{"formula": "rhombohedral ordered Ge0.75Sn0.25", "sg": "R3m, rhombohedral", "xc": "r2SCAN", "formation energy per atom [eV atom⁻¹]": 0.05}
{"formula": "trigonal Sb5AsSe3Te3", "sg": "P3m1, trigonal", "xc": "PBE+D3(BJ)", "formation energy per atom [eV atom⁻¹]": -0.12}
{"formula": "rhombohedral Li8PbO6", "sg": "R-3, rhombohedral", "case": "under +6.75% shear between [1-100] and [0001]", "xc": "PBEsol", "conduction-band effective mass [mₑ]": 0.67}
{"formula": "orthorhombic Ag2GeO3", "sg": "Cmc2_1, orthorhombic", "xc": "MACE-MPA-0 (machine-learned potential)", "remark": "without LO-TO splitting", "ω_max(Γ) [1/cm]": 706}
{"formula": "monoclinic ordered In0.25Al0.75N", "sg": "Cm, monoclinic", "xc": "HSE06@PBE", "calculated energy band gap [eV]": 3.49}
{"formula": "cubic Laves phase LaIr2", "case": "under biaxial strain of -4.5% in the (001) plane, other dimensions fixed", "xc": "PBE", "calculated energy band gap [eV]": 0.00, "experimental value": "unstrained LaIr2 (Fd-3m): band gap 0 eV (a metal, no gap)"}
{"formula": "anatase (TiO2)", "xc": "HSE06", "calculated energy band gap [eV]": 3.61, "experimental value": "band gap 3.2 eV (anatase)"}
{"formula": "orthorhombic Li2VSe2", "sg": "Fmm2, orthorhombic", "case": "(001) plane strained biaxially by -2%", "xc": "PBEsol", "unit cell dimension a [Å]": 7.984, "lattice parameter b [Å]": 8.253, "lattice constant c [Å]": 11.97, "density ρ [g/cm³]": 3.752, "average nearest-neighbor distance [Å]": 2.497, "smallest first-neighbour distance of vanadium [Å]": 2.474}
{"formula": "IrO2", "sg": "P42/mnm", "case": "-1.6% uniaxial strain along [100]", "xc": "PBE", "density of states N(E) averaged over approximately EF ± 0.2 eV [states/eV per atom]": 0.510, "E_strain [meV/atom]": 0.963, "uniaxial normal stress (compression negative) [GPa]": -1.624}
{"formula": "trigonal TiSeS", "sg": "P3m1, trigonal", "xc": "vdW-DF2", "remark": "doubtful: the gap is so narrow that the bands may be crossed or inverted", "calculated minimum direct energy gap [eV]": 0.197}
{"formula": "Li2AgCl3", "sg": "Immm", "case": "+2.4% biaxial strain in the (100) plane", "xc": "r2SCAN+D3(BJ)", "remark": "doubtful", "mh* (harmonic average over directions) [mₑ]": 1.323}
{"formula": "orthorhombic CoPt3Cu3", "sg": "Imm2, orthorhombic", "xc": "PBEsol", "density of states N(E) averaged over approximately EF ± 0.2 eV [states/eV per atom]": 1.175, "spin polarisation near the Fermi level [%]": -40.75, "largest single-site spin moment (m_max) [μB]": 1.721}
{"formula": "trigonal MgMnTe2", "sg": "P-3m1, trigonal", "xc": "PBE", "remark": "not the ground state", "net magnetic moment μ [μB per atom]": 1.23}
{"formula": "rhombohedral Eu13Mn4Hg7", "sg": "R3m, rhombohedral", "xc": "PBE+U", "unit cell dimension a [Å]": 11.06, "lattice constant c [Å]": 22.35}
{"formula": "AgGaOTe", "sg": "R3m", "case": "at 8 GPa", "xc": "PBE+D3", "calculated energy band gap [eV]": 0.00}
{"formula": "trigonal ordered Ga0.5Al0.5N", "sg": "P3m1, trigonal", "case": "(0001) plane strained biaxially by -2%", "xc": "SevenNet-0 (machine-learned potential)", "E_strain [meV/atom]": 12.10, "average in-plane stress (tensile positive) [GPa]": -8.964}